Calculations on Pt substituting for Au in AuAg3 [P-6m2] (25% Pt) with GGA-PBEsol yield a cell parameter a of 2.855 Å, a lattice parameter c of 9.385 Å, an average nearest-neighbor distance at the 12-coordinate dopant site of 2.860 Å and a relative change in volume per atom of -0.842 %.
In experiments on PtTe2 (P-3m1), a = 4.018, c = 5.212 Å (CdI2 type). With GGA-PBEsol, we obtain for PtTe<sub>2</sub> [No. 164] a cell parameter a of 4.044 Å and a lattice parameter c of 5.147 Å.
With GGA-PBEsol, we obtain for ordered ZrGe<sub>0.5</sub>Si<sub>0.5</sub>O<sub>4</sub> [No. 82] a cell parameter a of 4.805 Å, a lattice parameter c of 10.50 Å, a theoretical density of 5.630 g/cm³, a ⟨d<sub>NN</sub>⟩ of 1.790 Å and an average bond length from Zr to its 8 closest atoms of 2.200 Å.
With GGA-PBE, we obtain for hafnium on the zirconium site in Zr<sub>4</sub>H<sub>7</sub>O [No. 215] (site fraction 1/8) a cell parameter a of 4.861 Å, an average nearest-neighbor distance at the 8-coordinate dopant site of 2.081 Å and a relative change in volume per atom of -0.554 %.
Calculations on manganese on the zinc site in ZnCdMgO<sub>3</sub> [No. 156] (site fraction 1/4) with GGA-PBE yield a cell parameter a of 3.147 Å, a lattice parameter c of 7.839 Å, an average nearest-neighbor distance at the 6-coordinate dopant site of 2.202 Å and a relative change in volume per atom of 0.786 %.
In experiments on SiO2 (Cc), a = 18.54, b = 4.99, c = 23.83 Å (X-ray diffraction, on the paper's own axes) and the density is 2.3 g/cm³ (tridymite). Calculations on SiO2 [Cc] with GGA-PBE yield a cell parameter a of 5.103 Å, a b-axis length of 8.780 Å, a lattice parameter c of 8.417 Å, a theoretical density of 2.117 g/cm³, a ⟨d<sub>NN</sub>⟩ of 1.622 Å and a β (conventional cell) of 91.42 °.
In the lab, ZrK2O3 (Pnma) shows a = 5.93, b = 10.48, c = 7.03 Å (diffraction, on the paper's own axes). With r²SCAN, we obtain for ZrK<sub>2</sub>O<sub>3</sub> [No. 62] a cell parameter a of 5.885 Å, a b-axis length of 10.46 Å and a lattice parameter c of 6.961 Å.
With GGA-PBE, we obtain for GaBAs<sub>2</sub> [No. 160] a cell parameter a of 3.736 Å and a lattice parameter c of 18.66 Å.
Calculations on SnTiSe<sub>4</sub> [No. 74] with GGA-PBEsol yield a cell parameter a of 7.015 Å, a b-axis length of 7.702 Å, a lattice parameter c of 10.74 Å, a theoretical density of 5.521 g/cm³, a ⟨d<sub>NN</sub>⟩ of 2.584 Å and a shortest nearest-neighbor distance of 2.547 Å.
With PBE+D3(BJ), we obtain for tin on the indium site (next to 1 In and 3 S) in ordered In<sub>0.75</sub>Ga<sub>0.25</sub>Se<sub>0.75</sub>S<sub>0.25</sub> [No. 156] (with 8.33% tin and -2% equibiaxial strain parallel to (0001) in the ordered crystal's frame) a cell parameter a of 3.842 Å, a lattice parameter c of 16.67 Å, an average nearest-neighbor distance at the 4-coordinate dopant site of 2.621 Å and a relative change in volume per atom of 0.053 %.
Calculations on zinc-blende SnC [F-43m] with GGA-PBEsol yield a cell parameter a of 5.033 Å, a theoretical density of 6.812 g/cm³, a ⟨d<sub>NN</sub>⟩ of 2.179 Å and an average bond length from Sn to its 4 closest atoms of 2.179 Å.
Calculations on GaBP<sub>2</sub> [No. 156] with GGA-PBE yield a cell parameter a of 3.526 Å, a lattice parameter c of 5.960 Å, a theoretical density of 3.687 g/cm³, a ⟨d<sub>NN</sub>⟩ of 2.091 Å and a shortest nearest-neighbor distance of 1.985 Å.
Calculations on cadmium on the scandium site (site 1 of 2) in ordered Sc<sub>0.75</sub>Al<sub>0.25</sub>N [No. 166] (8.33% Cd-doped) with GGA-PBE yield a cell parameter a of 3.139 Å, a lattice parameter c of 30.65 Å, an average nearest-neighbor distance at the 6-coordinate dopant site of 2.355 Å and a relative change in volume per atom of 1.223 %.
With GGA-PBEsol, we obtain for TiMoCo [Ima2] a cell parameter a of 4.798 Å, a b-axis length of 5.841 Å and a lattice parameter c of 5.875 Å.
Calculations on Cd substituting for Na in NaNbO3 [R3c] (1 in 8) with LDA yield a cell parameter a of 5.432 Å, a lattice parameter c of 13.51 Å, an average nearest-neighbor distance at the 6-coordinate dopant site of 2.413 Å and a relative change in volume per atom of -0.256 %.
Experiment gives WP2 (Cmc21) a = 3.164, c = 4.98 Å (orthorhombic Cmc2_1, powder X-ray diffraction, on the paper's own axes) and a density of 9.17 g/cm³ (MoP2 type). With GGA-PBE, we obtain for β-WP<sub>2</sub> a cell parameter a of 3.188 Å, a b-axis length of 11.22 Å, a lattice parameter c of 5.008 Å, a theoretical density of 9.112 g/cm³, a ⟨d<sub>NN</sub>⟩ of 2.282 Å and a shortest nearest-neighbor distance of 2.175 Å.
With GGA-PBEsol, we obtain for Ru substituting for Ti (site 2 of 2) in CrTi2ZrN4 [P1] (1 in 8) a cell parameter a of 3.055 Å, a b-axis length of 5.096 Å, a lattice parameter c of 5.315 Å, an average nearest-neighbor distance at the 6-coordinate dopant site of 2.141 Å and a relative change in volume per atom of 0.024 %.
With GGA-PBE, we obtain for Al substituting for Si in MgHfSi2O7 [C2] (1 in 6) a cell parameter a of 6.465 Å, a b-axis length of 8.627 Å, a lattice parameter c of 4.846 Å, an average nearest-neighbor distance at the 4-coordinate dopant site of 1.788 Å and a relative change in volume per atom of 1.275 %.
With GGA-PBE, we obtain for silver on the magnesium site in rutile MgF<sub>2</sub> [No. 136] (1-in-8 doping, with +1.5% equibiaxial strain parallel to (001)) a cell parameter a of 4.754 Å, a lattice parameter c of 3.150 Å, an average nearest-neighbor distance at the 6-coordinate dopant site of 2.221 Å and a relative change in volume per atom of 3.026 %.
Calculations on CuW<sub>2</sub>Ti<sub>2</sub> [No. 8] with GGA-PBEsol yield a cell parameter a of 9.586 Å, a b-axis length of 3.234 Å and a lattice parameter c of 6.784 Å.
Calculations on C substituting for P (site 6 of 7) in Zr2Co6Cu6P7 [Pm] (14.3% C) with GGA-PBE yield a cell parameter a of 8.974 Å, a b-axis length of 3.615 Å, a lattice parameter c of 9.127 Å, an average nearest-neighbor distance at the 7-coordinate dopant site of 2.291 Å and a relative change in volume per atom of -1.844 %.
With GGA-PBEsol, we obtain for Ti2CSi [Pmm2] (under +0.8% of biaxial strain in the (001) plane (on the ordered crystal's own axes)) a cell parameter a of 2.820 Å, a b-axis length of 2.980 Å and a lattice parameter c of 6.390 Å.
With GGA-PBEsol, we obtain for ordered InP<sub>0.4</sub>As<sub>0.6</sub> [No. 160] a cell parameter a of 4.244 Å, a lattice parameter c of 51.98 Å, a theoretical density of 5.288 g/cm³, a ⟨d<sub>NN</sub>⟩ of 2.585 Å and a shortest nearest-neighbor distance of 2.547 Å.
With GGA-PBEsol, we obtain for Pb<sub>2</sub>CGe [No. 160] a cell parameter a of 4.046 Å, a lattice parameter c of 20.91 Å, a theoretical density of 8.387 g/cm³, a ⟨d<sub>NN</sub>⟩ of 2.411 Å and a shortest nearest-neighbor distance of 2.280 Å.
With GGA-PBE, we obtain for niobium on the rhenium site in ReBaO<sub>3</sub> [No. 221] (12.5% Nb-doped) a cell parameter a of 4.061 Å, an average nearest-neighbor distance at the 6-coordinate dopant site of 2.017 Å and a relative change in volume per atom of 0.608 %.
Calculations on Bi<sub>2</sub>Pt<sub>2</sub>YGd [No. 160] with GGA-PBEsol yield a cell parameter a of 4.713 Å and a lattice parameter c of 23.10 Å.
With GGA-PBEsol, we obtain for silicon on the gallium site (site 2 of 2) in AlGa<sub>2</sub>N<sub>3</sub> [No. 186] (site fraction 1/16) a cell parameter a of 3.158 Å, a lattice parameter c of 15.38 Å, an average nearest-neighbor distance at the 4-coordinate dopant site of 1.788 Å and a relative change in volume per atom of -0.035 %.
Calculations on boron on the nitrogen site (next to 3 Mo and 3 W) in ordered W<sub>0.25</sub>Mo<sub>0.75</sub>N [No. 164] (site fraction 1/16) with GGA-PBEsol yield a cell parameter a of 2.842 Å, a lattice parameter c of 11.36 Å, an average nearest-neighbor distance at the 6-coordinate dopant site of 2.184 Å and a relative change in volume per atom of 0.662 %.
Calculations on ordered W<sub>0.75</sub>Mo<sub>0.25</sub>S<sub>2</sub> [No. 187] with PBE+D3(BJ) yield a cell parameter a of 3.152 Å and a lattice parameter c of 24.22 Å.
With PBE+D3(BJ), we obtain for Sb substituting for Se (site 1 of 2) in Al2Se2ClBr [Pmm2] (under -1.2% of biaxial strain in the (001) plane (on the ordered crystal's own axes), 25% Sb) a cell parameter a of 3.487 Å, a b-axis length of 5.110 Å, a lattice parameter c of 7.721 Å, an average nearest-neighbor distance at the 4-coordinate dopant site of 2.679 Å and a relative change in volume per atom of 3.137 %.
Calculations on an atomically thin sheet of Ge<sub>2</sub>PBr with GGA-PBEsol yield a cell parameter a of 3.724 Å, a b-axis length of 4.430 Å and a distance between the outermost atomic planes of 8.464 Å.
Calculations on copper on the zinc site in ordered Mg<sub>0.5</sub>Cd<sub>0.25</sub>Zn<sub>0.25</sub>S [No. 121] (1-in-4 doping, with +1.2% equibiaxial strain parallel to (001)) with GGA-PBE yield a cell parameter a of 5.781 Å, a lattice parameter c of 11.05 Å, an average nearest-neighbor distance at the 4-coordinate dopant site of 2.334 Å and a relative change in volume per atom of -0.362 %.